C16H16 (P21/c): calculated and measured properties

### Volume
| source | value | notes |
|---|---|---|
| r²SCAN+rVV10 | 8.2 Å³/atom | calculated |
| measured | 8.82 Å³/atom | 296 K, diffraction |